Computed values

PBEsol predicts that Ba6PtAg [Amm2] (on the lattice of Ca6PtAg) has a lowest ω_opt(Γ) (< 0 if imaginary) of 31.06 1/cm.
r²SCAN+rVV10 predicts that trigonal HfZr2S3Se3 [P3m1, No. 156] has a calculated E_gap of 0.90 eV.
HSE06 gives tetragonal HfTiAu [P4/nmm, No. 129] a lowest ω_opt(Γ) (< 0 if imaginary) of 63.43 1/cm.
PBEsol predicts that LaSc3 [P-6m2] has a density of electronic states g(E) within roughly 0.2 eV on either side of the Fermi level of 1.738 states/eV per atom, an average electron speed at the Fermi level of 1.942 10⁵ m/s, a modulus of rigidity (Hill average) of 22.53 GPa, a Hill Young's modulus EH of 58.27 GPa, a second-order elastic constant C11 of 77.99 GPa and a second-order elastic constant C12 of 35.21 GPa.
r2SCAN predicts that BaSrPtI [P21/m] has a density of electronic states g(E) within roughly 0.2 eV on either side of the Fermi level of 0.379 states/eV per atom.
r²SCAN+D3(BJ) gives rhombohedral SnSTe [R-3m, No. 166] (at the lattice parameters of TiSTe) an average nearest-neighbor distance of 2.686 Å and a mean distance between the tin site and the 3 closest atoms of 2.543 Å.
HSE12s predicts that monoclinic PdNb2S4Se2 [C2/m, No. 12] (uniaxially strained by -1% along [010]) has a calculated E_gap of 0.00 eV.
MS1 predicts that hexagonal BaPdO3 [P6_3mc, No. 186] has an effective mass of electrons of 1.68 m_0.
r2SCAN gives AgSn2Br5 [C2/c] a calculated smallest valence-to-conduction band gap at the same k-point of 2.796 eV.
r2SCAN predicts that rhombohedral Ni2Ag3 [R-3m, No. 166] (remark: doubtful) has a largest local magnetic moment (spin contribution) of 0.738 μ_B.
mTASK predicts that Mg2LiTlSe4 [Cm] has a calculated smallest valence-to-conduction band gap at the same k-point of 1.495 eV.
HSE06 predicts that rhombohedral MgTa2C [R-3m, No. 166] has a calculated E_gap of 0.00 eV.
PBEsol gives Sb2O2S [Pnnm] an elastic-constant Debye temperature TD of 315.5 K.
MEAM (force field) gives B19 MoPt (+1% uniaxial deformation along [001], cell otherwise fixed) (remark: without LO-TO splitting) a maximum zone-center phonon frequency (no LO-TO splitting) of 329 1/cm.
PBEsol gives cubic InTe (indium monotelluride) [Fm-3m, No. 225] (uniaxially strained by -2% along [111]) a volume per atom of 29.0 Å³ per atom. Experiment gives unstrained InTe (Fm-3m) a volume of 29.22 Å³/atom (diffraction).
SevenNet-l3i5 (machine-learned potential) gives PrIrPt [Imma] a modulus of rigidity (Hill average) of 48.55 GPa, a Hill Young's modulus EH of 132.5 GPa, a Poisson's ratio (Voigt–Reuss–Hill average) of 0.365, an isotropic aggregate VP of 3.909 km/s, a polycrystalline shear wave velocity of 1.804 km/s and an elastic-constant Debye temperature TD of 224.4 K.
LDA predicts that SrZrP2O8 [C2/m] has a heat of formation of -3.18 eV atom⁻¹.
vdW-DF3-opt2 predicts that cubic MoNbV4 [F-43m, No. 216] (remark: doubtful: the average over energy may be far from the value at the Fermi level itself, and can even change the other way) has a density of electronic states g(E) within roughly 0.2 eV on either side of the Fermi level of 0.629 states/eV per atom.
OFR2 predicts that monoclinic SrZnInGa2 [C2, No. 5] has a calculated E_gap of 0.00 eV.
HSE06 gives hexagonal Zr4AgSnC2 [P-6m2, No. 187] a density of electronic states g(E) within roughly 0.2 eV on either side of the Fermi level of 0.490 states/eV per atom.
PET-MAD-S 1.6 (machine-learned potential) predicts that monoclinic ordered Ba0.5Ca0.5AgAs0.5P0.5 [C2/m, No. 12] has a heat of formation of -0.90 eV atom⁻¹.
PET-OMAD-S (machine-learned potential) predicts that tetragonal TaIr [I4_1/amd, No. 141] has a bulk modulus of 281 GPa.
r2SCAN gives antiperovskite Ba3SnO [Pm-3m, No. 221] a volumetric mass density of 5.557 g/cm^3, an average nearest-neighbor distance of 2.960 Å, a lattice parameter a of 5.466 Å and a mean distance between the barium site and the 2 closest atoms of 2.733 Å. Experimentally, it has a = 5.444 Å (single crystal, 295 K, single-crystal XRD).
HSE06 predicts that monoclinic ordered Ga0.25Al0.5In0.25As0.5P0.25Sb0.25 [Pm, No. 6] has a calculated E_gap of 0.80 eV.